First-principles data

Crystal; Space group; System; Theory; Volume [Å³ per atom]; observed
cubic SiPb; Fm-3m; -; CHGNet 0.3.0 (machine-learned potential); 26.6; -
rhombohedral PbSnAs2; R3m; -; SevenNet-l3i5+D3(BJ) (machine-learned potential); 33.3; -
tetragonal LaAgPb5; P4/mmm; ε_biax = -0.75% in the (001) plane; GGA-PBE; 30.8; -
trigonal ZrSnS3Se; P3m1; -; PET-OMat-S+D3(BJ) (machine-learned potential); 23.1; -
monoclinic Sc6AlInN8; P2/m; +1% axial strain in the [010] direction; PET-OMAD-S (machine-learned potential); 11.0; -
orthorhombic Sc2InGaN4; Cmmm; -; GGA-PBE; 11.6; -
orthorhombic Hg3SeTe2; Imm2; -; Stillinger-Weber (force field); 31.7; -
tetragonal Sr2ZnMoO6; -; -; GGA-PBE; 12.9; volume 12.46 Å³/atom (diffraction)
orthorhombic Ba3P4; Fdd2; -; GGA-PBEsol; 28.9; volume 29.74 Å³/atom (diffraction)
rhombohedral InGa2AlO6; R3; -; SevenNet-l3i5 (machine-learned potential); 10.4; -
orthorhombic Li2Ca2PAs; Pmm2; -; PET-MAD-S 1.6 (machine-learned potential); 20.6; -
MgNbMo2; P2/m; -; GGA-PBEsol; 16.4; -
CuAu-ordered GaAlAs2; P-4m2; -1% biaxial strain in the (001) plane; GGA-PBEsol; 22.8; -
monoclinic ordered CuCl0.25I0.75; Cm; P = 2 GPa; GGA-PBEsol; 23.4; -
rhombohedral RbBe2BO3F2; R32; ε_biax = -1.2% in the (0001) plane; GGA-PBEsol; 12.5; unstrained RbBe2BO3F2 (R32): volume 12.53 Å³/atom (293 K, diffraction)
Cu2ZnGeTe4; I-42m; -0.5% biaxial strain in the (001) plane; CHGNet 0.3.0 (machine-learned potential); 28.0; -
Cr2SeTe; Pmn21; +0.8% uniaxial strain along [100]; GGA-PBEsol; 19.3; -
rhombohedral GaAlO3; R-3; R-3 chemical order, 62% hetero-pairs; SevenNet-0 (machine-learned potential); 9.4; -
rhombohedral Ba2ScTaS6; R-3; -; GGA-PBE; 24.3; -
tetragonal dimolybdenum boride; -; -; GGA-PBEsol; 11.9; volume 12.15 Å³/atom (diffraction)
monoclinic ordered MoS0.75Te1.25; Pm; -; PET-OMAD-S+D3(BJ) (machine-learned potential); 20.7; -
InGaN2; P-4m2; -; PET-MAD-S 1.6 (machine-learned potential); 13.4; -
beta-silicon nitride; -; ε_biax = +1.6% in the (0001) plane; GFN1-xTB (tight binding); 11.6; unstrained Si3N4 (P63/m): volume 10.39 Å³/atom (150 K, diffraction)
tetragonal tungsten triselenide (WSe3); P4/ncc; -; PBE+D3(BJ); 27.9; -
rhombohedral Al5P2As2Sb; R3m; -; PBE+D3(BJ); 23.0; -
skutterudite cobalt triantimonide; -; +1.5% axial strain in the [111] direction; r²SCAN; 23.4; unstrained CoSb3 (Im-3): volume 23.05 Å³/atom (diffraction)
Ti2TaNbN4; R3m; -1.6% biaxial strain in the (0001) plane; GGA-PBEsol; 9.8; -
monoclinic Nb3ZrCN3; Pm; ε_biax = -1.2% in the (001) plane; CHGNet 0.3.0 (machine-learned potential); 11.2; -
orthorhombic ordered Pd2Ge0.5Si0.5; Pmmn; -; r²SCAN; 14.6; -
Sr2GaTaO6; Fm-3m; -; LAK; 12.6; Sr2GaTaO6 (I4/m): volume 12.27 Å³/atom (298 K, diffraction)
cubic Sr2SnTiO6; Fm-3m; -; rigid-ion Morse (force field); 12.7; -
rhombohedral IGZO (InGaZnO4); R3m; ε_biax = -0.75% in the (0001) plane; GGA-PBE; 12.0; -